DFT results

At the PBEsol+D3(BJ) level, wurtzite InSb (P6₃mc) (remark: without LO-TO splitting) shows a maximum zone-center phonon frequency (no LO-TO splitting) of 183 cm-1. In the lab, InSb (zincblende, F-43m) shows a highest zone-centre phonon of 179.6 cm⁻¹ (300 K, polarized micro-Raman). According to PBEsol, SrThBr₆ (R3̄) (+1% isotropic strain within the (0001) plane) (remark: without LO-TO splitting) has a maximum zone-center phonon frequency (no LO-TO splitting) of 186 cm-1. At the r2SCAN level, NiPd (R3̄m) (lattice parameters set to NiCu values) (remark: without LO-TO splitting) shows a maximum zone-center phonon frequency (no LO-TO splitting) of 376 cm-1. According to r2SCAN, RbKAuAs (P2₁/m) (-0.75% isotropic strain within the (010) plane) (remark: without LO-TO splitting) has a maximum zone-center phonon frequency (no LO-TO splitting) of 209 cm-1. According to HSE06, GaAlBSb3 (Imm2) (remark: without LO-TO splitting) has a maximum zone-center phonon frequency (no LO-TO splitting) of 521 cm-1. According to r2SCAN, YCd2NbO6 (R3) (remark: without LO-TO splitting) has a maximum zone-center phonon frequency (no LO-TO splitting) of 751 cm-1. According to SevenNet-0 (machine-learned potential), MgInBr₂Cl (P4/mmm) (under uniaxial strain of +1% in the [110] direction) (remark: without LO-TO splitting) has a maximum zone-center phonon frequency (no LO-TO splitting) of 276 cm-1. According to PBEsol, Pd₆AgAu₃Sn₂ (Cm) (remark: without LO-TO splitting) has a maximum zone-center phonon frequency (no LO-TO splitting) of 196 cm-1. According to r2SCAN, AuFe₂Zn (P4/mmm) (remark: without LO-TO splitting) has a maximum zone-center phonon frequency (no LO-TO splitting) of 238 cm-1. At the PBEsol level, Hf3ZrCN3 (Immm) (remark: without LO-TO splitting) shows a maximum zone-center phonon frequency (no LO-TO splitting) of 615 cm-1. According to HSE06, cubic MgO₂ (under uniaxial strain of +1.5% in the [001] direction) (remark: without LO-TO splitting) has a maximum zone-center phonon frequency (no LO-TO splitting) of 977 cm-1. According to r2SCAN, ScSbS₂ (P1) (lattice parameters set to ScBiS₂ values) (remark: without LO-TO splitting) has a maximum zone-center phonon frequency (no LO-TO splitting) of 345 cm-1. At the SevenNet-l3i5 (machine-learned potential) level, PtAu₃ (C2/m) (+2.4% isotropic strain within the (001) plane) (remark: without LO-TO splitting) shows a maximum zone-center phonon frequency (no LO-TO splitting) of 137 cm-1. According to r2SCAN, LaAgMgIn4 (P4/mmm) (remark: without LO-TO splitting) has a maximum zone-center phonon frequency (no LO-TO splitting) of 199 cm-1. According to PBEsol, AsO2 (C2/c) (remark: without LO-TO splitting) has a maximum zone-center phonon frequency (no LO-TO splitting) of 778 cm-1. According to PBEsol, SnSi7 (Pmm2) (at 0.5 GPa) (remark: without LO-TO splitting) has a maximum zone-center phonon frequency (no LO-TO splitting) of 499 cm-1.